r2SCAN meta-GGA gives LaSnO (P4/nmm, #129) a mean atomic volume of 23.5 A^3/atom.
DFT-LDA predicts that Mo5Cr11 (Pm, #6) has a mean atomic volume of 12.3 A^3/atom.
r2SCAN meta-GGA gives Sr2PdSi3 (P6/mmm, #191) a mean atomic volume of 23.1 A^3/atom.
r2SCAN+D4 gives RhBi2 (P-1) a mean atomic volume of 25.6 A^3/atom. In the lab, RhBi2 (P21/c) shows a volume of 24.14 Å³/atom (diffraction).
rev-vdW-DF2 predicts that Y3Zr2N4 (P-3m1, #164) has a mean atomic volume of 15.1 A^3/atom.
r2SCANh gives Cs3VF8 (P63mc) a mean atomic volume of 19.2 A^3/atom.
r2SCAN meta-GGA predicts that spinel Y2CdTe4 (Fd-3m, #227) has a mean atomic volume of 35.7 A^3/atom.
HSE06 hybrid DFT predicts that Nd2Pt2O7 (Fd-3m, #227) has a mean atomic volume of 12.7 A^3/atom. Experimentally, it has a volume of 12.80 Å³/atom (diffraction).
DFT (PBEsol) predicts that TaV2C (P4/nmm, #129) has a mean atomic volume of 12.3 A^3/atom.
r2SCAN meta-GGA predicts that LaAgOSe (P4/nmm) has a mean atomic volume of 20.1 A^3/atom.
HSE06 hybrid DFT gives spinel ZnSc2O4 a mean atomic volume of 11.9 A^3/atom.
r2SCAN meta-GGA gives Zn2AsI (I-42d, #122) a mean atomic volume of 27.3 A^3/atom.
rev-vdW-DF2 gives 2H-niobium ditelluride a mean atomic volume of 26.8 A^3/atom. Measurements on NbTe2 (C2/m) find a volume of 26.20 Å³/atom (diffraction).
r2SCAN meta-GGA predicts that CdSn3Ta2O9 (Cm, #8) has a mean atomic volume of 14.4 A^3/atom.
HSE06 hybrid DFT predicts that NaZn2GaTe4 (I-42m) has a mean atomic volume of 31.5 A^3/atom.
r2SCAN meta-GGA predicts that Ti4C3N (R-3m, #166) has a mean atomic volume of 10.0 A^3/atom.
DFT (PBEsol) predicts that TaCoGe (Pnma, #62) has a mean atomic volume of 13.6 A^3/atom.
r2SCAN meta-GGA predicts that Sm2Dy3Ga4 (P21/c, #14) has a mean atomic volume of 25.2 A^3/atom.
r2SCAN+rVV10 predicts that NdBr2Cl (Pm, #6) has a mean atomic volume of 28.1 A^3/atom.
r2SCAN+rVV10 predicts that AgCu2TaTe4 (I-4, #82) (NM calculation) has a mean atomic volume of 28.1 A^3/atom.
r2SCAN+rVV10 predicts that RbCdInAs2 (P3m1, #156) (NM calculation) has a mean atomic volume of 28.9 A^3/atom.
r2SCAN meta-GGA predicts that K4Fe2O5 (P21/c, #14) has a mean atomic volume of 16.6 A^3/atom.
r2SCAN+rVV10 predicts that Mn5O8 (C2/m, #12) has a mean atomic volume of 10.2 A^3/atom. Measurements on Mn5O8 (C2/m) find a volume of 10.42 Å³/atom (diffraction).
r2SCAN meta-GGA gives Cd2ZnSe3 (Cmc21, #36) a mean atomic volume of 26.6 A^3/atom.
optB86b-vdW predicts that SrSn3Se4 (P4/mmm) (no spin) has a mean atomic volume of 28.1 A^3/atom.
r2SCAN meta-GGA gives Hf2PbC (hafnium lead carbide) (P63/mmc, #194) a mean atomic volume of 17.9 A^3/atom.
r2SCAN meta-GGA predicts that cubic Laves phase CaNi2 has a mean atomic volume of 15.0 A^3/atom.
r2SCAN meta-GGA predicts that BaRhBi2 (Cmcm) has a mean atomic volume of 30.2 A^3/atom.
r2SCAN meta-GGA predicts that Tm3Pd4Ge4 (Immm, #71) has a mean atomic volume of 18.1 A^3/atom. When it is measured, the volume is 18.25 Å³/atom (diffraction).
r2SCAN meta-GGA predicts that Ti3AlN (Pm-3m) has a mean atomic volume of 13.9 A^3/atom.
r2SCAN+U+rVV10 predicts that La3FeO6 (Cmc21, #36) has a mean atomic volume of 15.7 A^3/atom.
r2SCAN meta-GGA gives Eu2Ni2SiC (Immm, #71) a mean atomic volume of 18.0 A^3/atom.